Calculated properties

Q: What does PET-MAD-S 1.6 (machine-learned potential) give for Zn₂Y₂Cu₂As₃P (Cm) (remark: without LO-TO splitting)?
A: The highest-frequency Γ mode without LO–TO splitting is 284 cm-1.

Q: What does DFT (PBEsol) give for ScIrGa₂ (Cmcm) (at 3 GPa) (remark: without LO-TO splitting)?
A: The highest-frequency Γ mode without LO–TO splitting is 245 cm-1.

Q: What does SevenNet-0+D3(BJ) (machine-learned potential) give for Rb₃Al₂GaBi₃H₃ (R3) (under uniaxial strain of +1% in the [11̄00] direction) (remark: without LO-TO splitting)?
A: The highest-frequency Γ mode without LO–TO splitting is 1581 cm-1.

Task: estimate the PET-OMat-S (machine-learned potential) result for TaNbP₂ (Pmm2) (remark: without LO-TO splitting).
Answer: highest-frequency Γ mode without LO–TO splitting 387 cm-1

Task: estimate the DFT (r2SCAN) result for V₄FeMo₃ (Fmmm) (remark: without LO-TO splitting).
Answer: highest-frequency Γ mode without LO–TO splitting 318 cm-1

Task: estimate the hybrid DFT (HSE06) result for TaSc2Ru3 (P4/mmm) (remark: without LO-TO splitting).
Answer: highest-frequency Γ mode without LO–TO splitting 324 cm-1

Task: estimate the rVV10 result for dehydroxylated pyrophyllite (Al₂Si₄O₁₁) (P1̄) (under uniaxial strain of -0.75% in the [010] direction) (remark: without LO-TO splitting).
Answer: highest-frequency Γ mode without LO–TO splitting 1081 cm-1

Task: estimate the DFT (r2SCAN) result for Ba2InPO6 (Fm-3m) (on the lattice of Ba2InSbO6) (remark: without LO-TO splitting).
Answer: highest-frequency Γ mode without LO–TO splitting 589 cm-1

Q: What does DFT (LDA) give for Pt5Sn (P-62m) (remark: without LO-TO splitting)?
A: The highest-frequency Γ mode without LO–TO splitting is 187 cm-1.

Task: estimate the SevenNet-0 (machine-learned potential) result for Ti₂FeSn₃ (Cmmm) (remark: not the ground state; without LO-TO splitting).
Answer: highest-frequency Γ mode without LO–TO splitting 250 cm-1

Task: estimate the DFT (PBEsol) result for InAlS₂ (I4/mcm) (remark: without LO-TO splitting).
Answer: highest-frequency Γ mode without LO–TO splitting 507 cm-1

Q: What does hybrid DFT (HSE06) give for LaAg₂GeSi (I4mm) (remark: without LO-TO splitting)?
A: The highest-frequency Γ mode without LO–TO splitting is 358 cm-1.

Task: estimate the PBE0 result for BaSrMgP2 (Cmc21) (remark: without LO-TO splitting).
Answer: highest-frequency Γ mode without LO–TO splitting 309 cm-1

Task: estimate the DFT (PBEsol) result for VPd₃Se₄ (P4̄3m) (remark: without LO-TO splitting).
Answer: highest-frequency Γ mode without LO–TO splitting 318 cm-1

Q: What does DFT (r2SCAN) give for PdNi₂Ga (P4/mmm) (+1.6% (110) biaxial strain, out-of-plane dimension fixed) (remark: without LO-TO splitting)?
A: The highest-frequency Γ mode without LO–TO splitting is 245 cm-1.

Task: estimate the PET-MAD-S 1.6 (machine-learned potential) result for In2Si2O7 (C2/m) (-2% uniaxial strain along [001]) (remark: without LO-TO splitting).
Answer: highest-frequency Γ mode without LO–TO splitting 1132 cm-1
When unstrained In2Si2O7 (C2/m) is measured, the highest zone-centre phonon is 1175 cm⁻¹ (infrared spectroscopy).

Task: estimate the DFT (PBEsol) result for Cu₂NiO₂ (R3̄m) (remark: without LO-TO splitting).
Answer: highest-frequency Γ mode without LO–TO splitting 420 cm-1

Q: What does rVV10 give for CdI2-type tin diselenide (at 1 GPa) (remark: without LO-TO splitting)?
A: The highest-frequency Γ mode without LO–TO splitting is 222 cm-1.

Q: What does DFT (PBEsol) give for Li₃AgCl₄ (I4̄2m) (remark: without LO-TO splitting)?
A: The highest-frequency Γ mode without LO–TO splitting is 374 cm-1.

Q: What does EAM (force field) give for WCo₃Al₂ (P4/mmm) (ε_biax = +1.5% in the (001) plane) (remark: doubtful: it relaxed to a cell whose proportions differ from the given one's by over 8%; without LO-TO splitting)?
A: The highest-frequency Γ mode without LO–TO splitting is 292 cm-1.

Task: estimate the DFT (PBEsol) result for Au₅Al (Cmmm) (remark: without LO-TO splitting).
Answer: highest-frequency Γ mode without LO–TO splitting 197 cm-1

Task: estimate the DFT (PBEsol) result for Ta2Nb2AsN3 (Pmm2) (remark: without LO-TO splitting).
Answer: highest-frequency Γ mode without LO–TO splitting 544 cm-1

Task: estimate the DFT (PBEsol) result for Ni₂GaSi (P6₃/mmc) (remark: without LO-TO splitting).
Answer: highest-frequency Γ mode without LO–TO splitting 368 cm-1

Q: What does r²SCAN+D3(BJ) give for Zr₂IClBr₄ (Pm) (remark: without LO-TO splitting)?
A: The highest-frequency Γ mode without LO–TO splitting is 293 cm-1.

Task: estimate the DFT (r2SCAN) result for InBiO₄ (P2/c) (ε_biax = +1.5% in the (001) plane) (remark: without LO-TO splitting).
Answer: highest-frequency Γ mode without LO–TO splitting 650 cm-1

Task: estimate the PET-OMat-S+D3(BJ) (machine-learned potential) result for β-cristobalite silica (I4̄2d) (remark: without LO-TO splitting).
Answer: highest-frequency Γ mode without LO–TO splitting 1082 cm-1
Experiment gives SiO2 (rutile (stishovite), P42/mnm) a highest zone-centre phonon of 967 cm⁻¹ (Raman scattering).

Task: estimate the DFT (r2SCAN) result for CaCu₄P₂ (R3̄m) (cell parameters taken from CaCu₄As₂) (remark: without LO-TO splitting).
Answer: highest-frequency Γ mode without LO–TO splitting 287 cm-1

Q: What does DFT (r2SCAN) give for Ca₂Au₂AsP (P3m1) (remark: doubtful; without LO-TO splitting)?
A: The highest-frequency Γ mode without LO–TO splitting is 232 cm-1.

Q: What does DFT (r2SCAN) give for Ta₃Pt (Pm3̄n) (remark: without LO-TO splitting)?
A: The highest-frequency Γ mode without LO–TO splitting is 248 cm-1.

Q: What does DFT (PBEsol) give for LaNi₂PO (Cmcm) (remark: without LO-TO splitting)?
A: The highest-frequency Γ mode without LO–TO splitting is 387 cm-1.

Q: What does HSE06+D3(BJ) give for arsenic trisulfide (Pnma) (remark: without LO-TO splitting)?
A: The highest-frequency Γ mode without LO–TO splitting is 418 cm-1.

Q: What does DFT (r2SCAN) give for MgZnCdBeSe₄ (I4̄) (remark: without LO-TO splitting)?
A: The highest-frequency Γ mode without LO–TO splitting is 463 cm-1.